Calculated properties

hybrid DFT (HSE06) gives Cd2Ge2AsP3 (C2, no. 5) (uniaxial [100] strain of -1%) a longest distance from As to its first shell of neighbours of 2.640 Å and a mean transverse strain of 0.299 %.
DFT (LDA) predicts that AgNb2Cl12 (P-1, no. 2) has a formation energy of -1.42 eV per atom.
PET-OMAD-S (machine-learned potential) predicts that Cd5OS4 (I-4m2, no. 119) (remark: without LO-TO splitting) has a highest zone-center phonon of 357 cm⁻¹.
MACE-MPA-0 (machine-learned potential) gives In2GaN2As (P3m1) a volume of 18.3 Å³ per atom.
DFT-PBEsol gives MgKRbO2 (I4mm, no. 107) a computed band gap of 0.89 eV.
DFT (r2SCAN) gives AgCo3Mo2 (P-6m2, no. 187) (cell parameters taken from Mo2Co3Ni) a mean distance to the nearest neighbour of 2.544 Å and a mean distance from the Ag site to its 12 nearest neighbours of 2.642 Å.
DFT-PBEsol gives SnAg2BeTe4 (I-42m, no. 121) (remark: without LO-TO splitting) a highest zone-center phonon of 462 cm⁻¹.
DFT-PBEsol predicts that WRuN (Imma, no. 74) has a lowest optical phonon at the zone centre (negative if imaginary) of -62.43 cm⁻¹.
In the lab, unstrained ZnO (P63mc) shows a band gap of 3.4 eV. hybrid DFT (HSE06) gives rock-salt ZnO (Fm-3m) (+1.5% uniaxial strain along [001], other dimensions held) a computed smallest direct gap of 3.547 eV.
hybrid DFT (HSE06) predicts that ZrHf3CN3 (Pm-3m, no. 221) (biaxially strained by +1.6% in the (110) plane) has a density of states within about 0.2 eV of the Fermi level of 0.223 states/eV per atom, an energy relative to the unstrained cell of 10.89 meV/atom and a mean in-plane stress, positive in tension of 9.044 GPa.
rVV10+SOC predicts that MgRaPH (P3m1, no. 156) (biaxially strained by +0.5% in the (0001) plane) has a volume of 23.1 Å³ per atom.
hybrid DFT (HSE06) predicts that Zr6Si2P (P-62m, no. 189) has a formation energy of -0.98 eV per atom.
WC gives InCoTi2 (F-43m, no. 216) a density of states within about 0.2 eV of the Fermi level of 0.850 states/eV per atom, a mean Fermi velocity of 1.435 10⁵ m/s, a spin polarisation near the Fermi level of 98.31 % and a largest spin moment on one atom of 1.074 μB.
DFT (r2SCAN) predicts that Sr2OI2 (Ibam) has a longest distance from O to its first shell of neighbours of 2.379 Å.
DFT-PBEsol gives SnZn2Mg2GeO8 (C2/m, no. 12) a lowest optical phonon at the zone centre (negative if imaginary) of 124.6 cm⁻¹.
DFT (r2SCAN) gives Cu2Te (P4_32_12, no. 96) (remark: without LO-TO splitting) a highest zone-center phonon of 217 cm⁻¹.
r²SCAN+SOC predicts that Mg4K2Cs2Sb3As (I4mm, no. 107) has an electron effective mass of 0.19 electron masses.
DFT (LDA) gives IrNiCuAl3 (P4mm) a volume of 12.4 Å³ per atom.
DFT-PBEsol gives AuBa2 (Amm2, no. 38) a density of states within about 0.2 eV of the Fermi level of 0.874 states/eV per atom, a mean Fermi velocity of 3.329 10⁵ m/s, a shear modulus (Hill average) of 10.30 GPa, a Young's modulus (Hill average) of 26.84 GPa, a Drude plasma energy (mean over directions) of 2.940 eV and a resistivity times mean free path, ρλ (mean over directions) of 25.37 10⁻¹⁶ Ω m².
DFT-PBEsol gives FeB (P-6m2, no. 187) (biaxially strained by +2.25% in the (11-20) plane) a lowest optical phonon at the zone centre (negative if imaginary) of 545.3 cm⁻¹.
BEEF-vdW predicts that Sr6AlFeO2 (Fm-3m) (-0.5% uniaxial strain along [111]) has a density of states within about 0.2 eV of the Fermi level of 1.000 states/eV per atom, a spin polarisation near the Fermi level of -87.95 % and a largest spin moment on one atom of 2.816 μB.
LAK predicts that tetragonal PdBi2 has a density of states within about 0.2 eV of the Fermi level of 0.474 states/eV per atom and a mean Fermi velocity of 7.618 10⁵ m/s.
DFT (r2SCAN) gives ordered ScSi0.5Ge0.5 (Amm2, no. 38) (+2.25% shear deformation between [010] and [001]) a density of states within about 0.2 eV of the Fermi level of 0.471 states/eV per atom, a mean Fermi velocity of 4.704 10⁵ m/s, an energy relative to the unstrained cell of 1.888 meV/atom and a shear stress of 1.438 GPa.
When Sc2Se3 (Fddd) is measured, the band gap is 2.13 eV. DFT (r2SCAN) predicts that Sc2Se3 (C2/m, no. 12) has a computed band gap of 0.93 eV.